First-principles data

[DFT (r2SCAN)] monoclinic AsO5Ta (Cc): average volume per atom = 13.6 Å³ per atom
[DFT (r2SCAN)] hexagonal AlNbO3 (P-6m2): average volume per atom = 10.2 Å³ per atom
[DFT (PBEsol)] tetragonal La4Sb3 (I4/mmm): average volume per atom = 32.9 Å³ per atom; vs measured: La4Sb3 (I-43d): volume 32.08 Å³/atom (diffraction)
[HSE06+D3] rhombohedral P2S6Sn2 (R-3): average volume per atom = 22.9 Å³ per atom; vs measured: P2S6Sn2 (P21/c): volume 22.66 Å³/atom (diffraction)
[r2SCANh] orthorhombic GeO6TiW (Cmmm): average volume per atom = 10.3 Å³ per atom
[r2SCAN+rVV10] tetragonal Bi2Mg (I4_122): average volume per atom = 32.9 Å³ per atom
[optB86b-vdW] orthorhombic RuSiTa (Pnma): average volume per atom = 14.7 Å³ per atom
[DFT (PBEsol)] tetragonal NbReTa (I4mm): average volume per atom = 16.4 Å³ per atom
[DFT (r2SCAN)] rhombohedral PtTe (R3m), treated as non-magnetic: average volume per atom = 22.9 Å³ per atom; vs measured: PtTe (P63/mmc): volume 19.93 Å³/atom (diffraction)
[DFT (PBEsol)] orthorhombic B2C6Li3 (Fmm2): average volume per atom = 7.7 Å³ per atom
[DFT (r2SCAN)] tetragonal AlO4Pt (I4_1md): average volume per atom = 9.9 Å³ per atom
[HSE06+D3] trigonal BrCu4Ge2HI4 (P-3m1): average volume per atom = 24.4 Å³ per atom
[r2SCAN+rVV10] rhombohedral AgI6Ta (R-3): average volume per atom = 35.2 Å³ per atom
[r2SCAN+U] TaVO4 (P42): average volume per atom = 11.1 Å³ per atom
[r2SCAN+rVV10] orthorhombic CdSb4Zn (F222): average volume per atom = 29.2 Å³ per atom
[DFT (r2SCAN)] rhombohedral N4Si2Ta (R3m): average volume per atom = 11.0 Å³ per atom
[DFT (r2SCAN)] triclinic Cl6Sn2Zn (P-1): average volume per atom = 28.1 Å³ per atom
[DFT (r2SCAN)] monoclinic Cs3IS4SiSr (C2/c): average volume per atom = 35.7 Å³ per atom
[DFT (r2SCAN)] Ga4Si3P3N13 (P-43n): average volume per atom = 11.2 Å³ per atom
[DFT (r2SCAN)] ZnPt3O6 (Cmmm): average volume per atom = 11.2 Å³ per atom
[rev-vdW-DF2] trigonal BiLa2NaSSe (P3m1): average volume per atom = 29.7 Å³ per atom
[DFT (r2SCAN)] Sc2Si4O11 (C2): average volume per atom = 11.4 Å³ per atom
[DFT (r2SCAN)] hexagonal Ge3Na5 (P6_3/mcm): average volume per atom = 24.6 Å³ per atom
[DFT (r2SCAN)] Ga3SiCN3 (Pm): average volume per atom = 11.0 Å³ per atom
[r2SCAN+U] monoclinic MoO6W (C2): average volume per atom = 13.6 Å³ per atom
[DFT (r2SCAN)] cubic Fe15Ga8Hf6 (Fm-3m): average volume per atom = 14.1 Å³ per atom
[DFT (r2SCAN)] Mn2CoB (Pnma): average volume per atom = 10.4 Å³ per atom
[DFT (r2SCAN)] tetragonal H7Li3Pd2 (I4/mmm): average volume per atom = 8.3 Å³ per atom
[r2SCAN+rVV10] rhombohedral Ge7Li17Mg5Pd7Te4 (R3m): average volume per atom = 16.7 Å³ per atom
[r2SCAN+U] monoclinic KNiO2 (C2/m): average volume per atom = 11.8 Å³ per atom
[DFT (r2SCAN)] orthorhombic CuHg3Pd5 (Cmmm): average volume per atom = 16.3 Å³ per atom
[hybrid DFT (HSE06)] MgSi4C4 (R-3m): average volume per atom = 10.8 Å³ per atom